At the rVV10 level, ZrW2S2Se4 (C2) shows an average volume per atom of 21.8 Å3/atom. At the PET-MAD-S 1.6 (machine-learned potential) level, Ag2B (Immm) shows an average volume per atom of 14.7 Å3/atom. According to HSE06, IrRu (C2/m) has an average volume per atom of 13.6 Å3/atom. At the HSE03 level, PbTe (P63/mmc) shows an average volume per atom of 35.3 Å3/atom. Measurements on PbTe (Fm-3m) find a volume of 33.90 Å³/atom (diffraction). According to PBEsol+D3, inverse perovskite Ba3PbO (Pm-3m) has an average volume per atom of 31.5 Å3/atom. In experiments on it, the volume is 32.54 Å³/atom (diffraction). According to WC, Sr2CaInC (P4/mmm) has an average volume per atom of 29.3 Å3/atom. According to LDA, InN (F-43m) has an average volume per atom of 15.0 Å3/atom. Experimentally, InN (P63mc) has a volume of 15.39 Å³/atom (diffraction). According to r2SCAN, Fe6ZnGe (P4/mmm) ((001)-plane biaxial strain: +1.6%) has an average volume per atom of 12.1 Å3/atom. According to PBEsol, CsAuHgTe2 (Cmme) has an average volume per atom of 35.9 Å3/atom. According to HISS, Hf3Rh (Fm-3m) has an average volume per atom of 19.1 Å3/atom. According to HSE06, Cu2Ga (P-3m1) has an average volume per atom of 12.9 Å3/atom. According to vdW-DF3-opt1, stannite-type Ag2ZnSnS4 ((110)-plane biaxial strain: +0.5%) has an average volume per atom of 22.6 Å3/atom.